Calculated properties

Task: estimate the LDA+U result for titanium dioxide (TiO<sub>2</sub>) (Pna2<sub>1</sub>, No. 33) (under uniaxial strain of +1% in the [010] direction).
Answer: volume 24.4 Å³/atom
In experiments on unstrained TiO2 (P42/mnm), the volume is 10.39 Å³/atom (diffraction).

Q: What does DFT (r2SCAN) give for W2V3C5 (P-6m2) (remark: doubtful)?
A: The resistivity from phonons at 300 K (in the basal plane) is 83.06 μΩ cm, the resistivity from phonons at 300 K (along c) is 377.0 μΩ cm, the electron-phonon coupling constant λ is 1.831 and the electrons' mean free path at 300 K is 1.369 nm.

Task: estimate the DFT (r2SCAN) result for CdZn7S5Se3 (P3m1).
Answer: lowest optical phonon at the zone centre (negative if imaginary) 25.67 cm⁻¹, mean lattice thermal conductivity at 300 K 7.316 W/(m K), lattice thermal conductivity across the c axis at 300 K 8.349 W/(m K), lattice thermal conductivity along the c axis at 300 K 5.248 W/(m K) and mean lattice thermal conductivity at 300 K with a single isotope of each element 7.616 W/(m K)

Q: What does DFT (PBEsol) give for AgZnAlTe3 (Cm)?
A: The lowest optical phonon at the zone centre (negative if imaginary) is 33.87 cm⁻¹.

Q: What does HISS give for TaVSn<sub>2</sub> (I4mm, No. 107) (pressure: 2 GPa)?
A: The calculated band gap is 0.00 eV.

Task: estimate the DFT (r2SCAN) result for pyrite-type lead dioxide (strained +1.5% in shear between [110] and [001]).
Answer: calculated band gap 0.00 eV
Experimentally, unstrained PbO2 (β, P42/mnm) has an optical gap of 1.7 eV.

Task: estimate the DFT (r2SCAN) result for RbTl3Si2Se6 (P1).
Answer: energy of formation -0.72 eV/atom

Task: estimate the rMS-RPBEl result for ScTiPt<sub>2</sub> (Pmma, No. 51).
Answer: density of states within about 0.2 eV of the Fermi level 0.710 states/eV per atom

Task: estimate the SevenNet-l3i5 (machine-learned potential) result for YNiAuZn (R3m, No. 160).
Answer: lowest optical phonon at the zone centre (negative if imaginary) 94.82 cm⁻¹

Task: estimate the DFT (PBEsol) result for MgScAgNi (F-43m, No. 216).
Answer: density of states within about 0.2 eV of the Fermi level 0.691 states/eV per atom, mean Fermi velocity 5.320 10⁵ m/s, shear modulus (Hill average) 33.96 GPa, Young's modulus (Hill average) 91.04 GPa, elastic constant C11 124.7 GPa and elastic constant C12 80.08 GPa

Q: What does DFT (PBEsol) give for MgIr<sub>2</sub>In (P4/mmm, No. 123)?
A: The lowest optical phonon at the zone centre (negative if imaginary) is 65.80 cm⁻¹, the resistivity from phonons at 300 K (in the basal plane) is 3.581 μΩ cm, the resistivity from phonons at 300 K (along c) is 3.489 μΩ cm, the electron-phonon coupling constant λ is 0.114 and the electrons' mean free path at 300 K is 34.39 nm.

Q: What does hybrid DFT (HSE06) give for InAlSb<sub>2</sub> (P3m1, No. 156)?
A: The calculated band gap is 1.13 eV.

Task: estimate the hybrid DFT (HSE06) result for Sc<sub>2</sub>ZrNbGe<sub>2</sub> (P-4m2, No. 115).
Answer: lowest optical phonon at the zone centre (negative if imaginary) 125.8 cm⁻¹

Task: estimate the DFT (r2SCAN) result for Mg2HgZnSe4 (R3m).
Answer: density 5.000 g/cm³, mean distance to the nearest neighbour 2.543 Å, lattice constant a 4.197 Å, lattice constant c 41.17 Å and mean distance from the Se site to its 4 nearest neighbours 2.573 Å

Task: estimate the DFT-LDA result for zinc-blende SiGe (under uniaxial strain of +2.4% in the [001] direction) (remark: without LO-TO splitting).
Answer: top optical phonon 408 cm-1
In the lab, Si0.5Ge0.5 (diamond-type random alloy, Fd-3m) shows a highest zone-centre phonon of 490 cm⁻¹ (film, 300 K, Raman scattering).

Q: What does DFT (r2SCAN) give for RbKAu<sub>2</sub>Se<sub>2</sub> (P-3m1, No. 164)?
A: The energy of formation is -0.78 eV/atom.

Q: What does DFT (PBEsol) give for nickel digermanide (NiGe<sub>2</sub>) (Pnnm, No. 58)?
A: The bulk modulus is 123 GPa.

Task: estimate the r²SCAN+SOC result for Sc2Pd2HgAu (Amm2).
Answer: density of states within about 0.2 eV of the Fermi level 0.433 states/eV per atom

Task: estimate the DFT (r2SCAN) result for Al3PSb2 (I-4m2) (at 1.5 GPa).
Answer: volume 25.7 Å³/atom

Q: What does PET-OMat-S+D3(BJ) (machine-learned potential) give for YScIn<sub>2</sub>N<sub>4</sub> (R-3m, No. 166)?
A: The elastic constant C44 is 75.07 GPa, the Poisson's ratio (Hill average) is 0.274, the longitudinal speed of sound in a polycrystal is 6.565 km/s, the transverse speed of sound in a polycrystal is 3.665 km/s and the elastic Debye temperature is 520.3 K.

Q: What does r²SCANh give for LiTaIrAl (F-43m, No. 216)?
A: The calculated band gap is 1.13 eV.

Task: estimate the WC result for AlBP<sub>2</sub> (R3m, No. 160) (strained +3.6% in shear between [1-100] and [0001]).
Answer: calculated band gap 0.33 eV

Task: estimate the DFT-LDA result for GaAl2As3 (I-4m2) (-2.4% biaxial strain in the (110) plane).
Answer: energy relative to the unstrained cell 9.787 meV/atom and mean in-plane stress, positive in tension -2.985 GPa

Task: estimate the hybrid DFT (HSE06) result for CdInGaSe<sub>2</sub>Te<sub>2</sub> (C2, No. 5) (pressure: 4 GPa).
Answer: calculated smallest direct gap 1.908 eV